Al3As2Sb (I-4m2, no. 119); DFT-r2SCAN; volume: 25.0 Å³ per atom
Sn4GeSi4C3 (Cm, no. 8); MACE-MPA-0 (machine-learned potential) (remark: doubtful: it relaxed to a cell whose proportions differ from the given one's by over 8%); volume: 19.1 Å³ per atom
Sc2Al (P63/mmc, no. 194); DFT-r2SCAN; volume: 21.3 Å³ per atom
rocksalt strontium monotelluride; MACE-MPA-0+D3(BJ) (machine-learned potential); volume: 36.3 Å³ per atom
Li2TaNbO6 (R3, no. 146); SevenNet-0+D3(BJ) (machine-learned potential); volume: 10.7 Å³ per atom
Mg4SnSi3N8 (R3m, no. 160); DFT-r2SCAN; volume: 11.5 Å³ per atom
VP2O7 (P21, no. 4); DFT-PBE; volume: 13.1 Å³ per atom; vs lab value: volume = 12.38 Å³/atom (diffraction)
GdPt3 (Pm-3m, no. 221); DFT-r2SCAN; volume: 17.5 Å³ per atom; vs lab value: volume = 17.12 Å³/atom (diffraction)
ZrCrCN (P3m1, no. 156); PET-OMat-S (machine-learned potential); volume: 11.2 Å³ per atom
Sc2AlN3 (Immm, no. 71); MACE-MPA-0 (machine-learned potential); volume: 10.5 Å³ per atom
Fe4Co6Mn5Ni (Fmmm); PET-OMat-S (machine-learned potential); volume: 11.0 Å³ per atom
MgTiN2 (Pnma, no. 62); MACE-MPA-0+D3(BJ) (machine-learned potential); volume: 11.2 Å³ per atom
zincblende zinc monoxide; Tersoff (force field); volume: 11.8 Å³ per atom; vs lab value: ZnO (P63mc): volume = 11.80 Å³/atom (diffraction)
L12 Pd3Sn; PET-MAD-S 1.6 (machine-learned potential); volume: 16.1 Å³ per atom; vs lab value: volume = 15.71 Å³/atom (diffraction)
Mg3Zn2CdTe6 (P31m, no. 157); DFT-PBEsol; volume: 31.6 Å³ per atom
WMoGeSi3 (Amm2, no. 38); DFT-r2SCAN; volume: 13.8 Å³ per atom
Mo2S3Se (Cm); r2SCAN+D3(BJ); volume: 18.5 Å³ per atom
Ag2CeYSe4 (C2/m, no. 12); PET-OMat-S (machine-learned potential); volume: 25.0 Å³ per atom
WMo4 (C2/m, no. 12); EAM (force field); volume: 15.7 Å³ per atom
Si8GeC3 (Pm); PET-MAD-S 1.6 (machine-learned potential); volume: 15.2 Å³ per atom
SnGeSTe (R3m, no. 160); PET-MAD-S 1.6 (machine-learned potential) (remark: doubtful: it relaxed to a cell whose proportions differ from the given one's by over 8%); volume: 27.4 Å³ per atom
La3TiAl2O9 (P-3m1, no. 164); DFT-PBE; volume: 11.5 Å³ per atom
zincblende gallium(III) antimonide (F-43m, no. 216); DFT-r2SCAN; volume: 28.7 Å³ per atom
ScGaN2 (P4/mmm, no. 123); DFT-PBE; volume: 10.8 Å³ per atom